First-principles data

B3LYP+SOC run on Cd2Sn2AsSb3 (space group C2), +1.5% uniaxial strain along [100] (remark: doubtful: the k-points may have missed a band edge, or a crossing of bands) finished: calculated smallest direct gap = 0.379 eV
DD-r2SCANH run on monoclinic NaInSTe (space group Cc, #9), on the lattice of NaGaSTe finished: calculated smallest direct gap = 3.266 eV
DSH+SOC run on monoclinic KAgCdS₂ (space group P2/c, #13) finished: calculated smallest direct gap = 4.128 eV [lab value: KAgCdS2 (alloy, P-3m1): band gap = 1.92 eV (diffuse reflectance)]
HISS run on rhombohedral ordered RuGe₀.₂₅Si₀.₇₅ (space group R3, #146), at 8 GPa finished: calculated smallest direct gap = 1.056 eV
DFT-LDA run on orthorhombic CaHAs (space group Pnma, #62) finished: calculated smallest direct gap = 0.471 eV
HSEsol run on trigonal Ba₅Ta₄O₁₅ (space group P3̄m1, #164), +3% biaxial strain in the (0001) plane, other dimensions held finished: calculated smallest direct gap = 4.369 eV
vdW-DF3-opt2 run on trigonal CsTlHfF₆ (space group P312, #149) finished: calculated smallest direct gap = 5.096 eV
HSE06 hybrid DFT run on tetragonal Be₂CuAlTe₄ (space group I4̄2m, #121) finished: calculated smallest direct gap = 2.477 eV, harmonic average of the effective mass of holes over crystal directions = 0.302 m_e